crystal & space group & case & expt. & functional & remark & result \\
\hline
Pt₂VSi₃ & Pmc2₁ & - & - & WC & - & density of states within about 0.4 eV of the Fermi level 0.354 states/eV per atom \\
Sn₃Ga & Fm3̄m & at 3 GPa & - & PBE & - & lattice constant a 7.339 Å; density 7.157 g/cm³; mean distance to the nearest neighbour 3.178 Å; shortest distance from Sn to its first shell of neighbours 3.178 Å; longest distance from Sn to its first shell of neighbours 3.178 Å; change in volume -5.731 % \\
ZnSiO3 & Ibam & started as C2/c & - & AM05 & - & energy relative to the Ibam structure 0.000 meV/atom \\
V₄CN₃ & Pm3̄m & at 7.5 GPa & - & r²SCAN & - & density of states within about 0.2 eV of the Fermi level 0.706 states/eV per atom; shear modulus (Hill average) 212.1 GPa; Young's modulus (Hill average) 533.1 GPa; elastic constant C11 747.8 GPa; elastic constant C12 174.7 GPa; elastic constant C44 173.1 GPa \\
Ge5Si3 & P3m1 & -3.6% uniaxial strain along [0001] & - & PET-OMat-S (machine-learned potential) & - & lowest optical phonon at the zone centre (negative if imaginary) 52.41 cm⁻¹ \\
Ge₃Sn₃N₈ & P6̄ & - & - & PBEsol & - & electron effective mass 0.16 m_e \\
ScInN2 & R-3m & - & - & rev-vdW-DF2 & doubtful & hole mass (harmonic mean over directions) 0.415 m_e \\
TiSnBa₂O₆ & P4/mmm & -0.5% biaxial strain in the (110) plane & - & PBEsol & doubtful & electron effective mass 0.65 m_e \\
TaSi₄C₅ & R3m & - & - & PET-OMat-S (machine-learned potential) & - & bulk modulus 201 GPa \\
In6PAs3Sb2 & P3m1 & -3.6% biaxial strain in the (0001) plane & - & PBE & - & lattice constant a 4.281 Å; lattice constant c 22.26 Å; density 5.585 g/cm³; mean distance to the nearest neighbour 2.652 Å; shortest distance from As to its first shell of neighbours 2.642 Å; longest distance from As to its first shell of neighbours 2.670 Å \\
Al₂CuRh & P2/m & - & - & MACE-MPA-0 (machine-learned potential) & - & lowest optical phonon at the zone centre (negative if imaginary) 98.12 cm⁻¹ \\
ilmenite-type MnNiO3 & R-3 & - & - & PET-OMat-S (machine-learned potential) & - & volume 10 Å³/atom \\
AlGa2Sb3 & P3m1 & - & - & MACE-MPA-0 (machine-learned potential) & - & bulk modulus 51 GPa \\
NiCoNbSi₂ & I4̄m2 & - & - & PBEsol & - & volume 13 Å³/atom \\
Ni₄Si₃Ge & Pm & - & - & PBE & - & volume 13 Å³/atom \\
Cd₂SSe & P4̄m2 & -3% biaxial strain in the (001) plane & - & PET-OMat-S (machine-learned potential) & without LO-TO splitting & highest zone-center phonon 250 cm-1 \\
Na2O & Fm-3m & +2.4% uniaxial strain along [111] & unstrained Na2O (Fm-3m): static permittivity 15 (at 450 MHz) & r²SCAN & - & static dielectric constant 7 \\
CsMn2P2 & I4/mmm & +1.6% biaxial strain in the (001) plane & unstrained CsMn2P2 (I4/mmm): volume 23.87 Å³/atom (diffraction) & MACE-MPA-0 (machine-learned potential) & - & volume 22 Å³/atom \\
gallium arsenide & - & -3% biaxial strain in the (001) plane & unstrained GaAs (F-43m): hole mass 0.45 m_e (300 K) & LDA & - & hole mass (harmonic mean over directions) 0.088 m_e; energy relative to the unstrained cell 16.72 meV/atom; mean in-plane stress, positive in tension -4.104 GPa \\
FeCoB2 & P21/m & +1% uniaxial strain along [100] & - & PBE & - & lattice constant a 3.999 Å; lattice constant b 3.000 Å; lattice constant c 5.254 Å; density 7.187 g/cm³; mean distance to the nearest neighbour 1.961 Å; shortest distance from B to its first shell of neighbours 1.808 Å \\
Li3Fe3PdO8 & R-3m & +0.8% biaxial strain in the (0001) plane & - & revTPSS & doubtful: the gap is so narrow that the bands may be crossed or inverted & computed band gap 0.1 eV \\
VNb & Cmmm & +2.25% shear strain between [100] and [001] & - & MACE-MPA-0 (machine-learned potential) & - & energy relative to the unstrained cell 0.128 meV/atom; shear stress 0.129 GPa \\
In2Al3As5 & C2 & +1% biaxial strain in the (001) plane & - & HSE06@PBE & - & computed band gap 1.3 eV \\
CoMn & R-3m & +1.2% shear strain between [11-20] and [0001] & - & LDA (VWN) & - & density of states within about 0.2 eV of the Fermi level 1.670 states/eV per atom; mean Fermi velocity 3.224 10⁵ m/s \\
ZrNb5CN5 & P3m1 & - & - & PBEsol & - & density of states within about 0.4 eV of the Fermi level 0.287 states/eV per atom \\
GaInP₂ & P3m1 & +1% uniaxial strain along [0001] & unstrained GaInP2 (alloy, F-43m): band gap 1.9 eV (295 K) & HSE06@PBE & - & computed smallest direct gap 1.418 eV \\
SnTa₂Sr₃O₉ & P4/mmm & - & - & MACE-MPA-0 (machine-learned potential) & - & shear modulus (Hill average) 72.77 GPa; Young's modulus (Hill average) 186.1 GPa; elastic constant C11 287.2 GPa; elastic constant C12 65.39 GPa; elastic constant C13 70.87 GPa; elastic constant C33 271.7 GPa \\
VF2 & P42/mnm & +1% biaxial strain in the (001) plane & unstrained VF2 (P42/mnm): volume 12.44 Å³/atom (diffraction) & LDA & - & volume 12 Å³/atom \\
AlB3P4 & Imm2 & - & - & GFN1-xTB (tight binding) & doubtful: it relaxed to a cell whose proportions differ from the given one's by over 8% & volume 19 Å³/atom \\
Al₂AsSb & P4̄m2 & - & - & MACE-MPA-0 (machine-learned potential) & - & bulk modulus 60 GPa \\
InGaTe2 & P-6m2 & - & - & PBE+D3(BJ) & - & bulk modulus 25 GPa \\
Al₂NiLi & Fm3̄m & - & - & LDA & without LO-TO splitting & highest zone-center phonon 494 cm-1 \\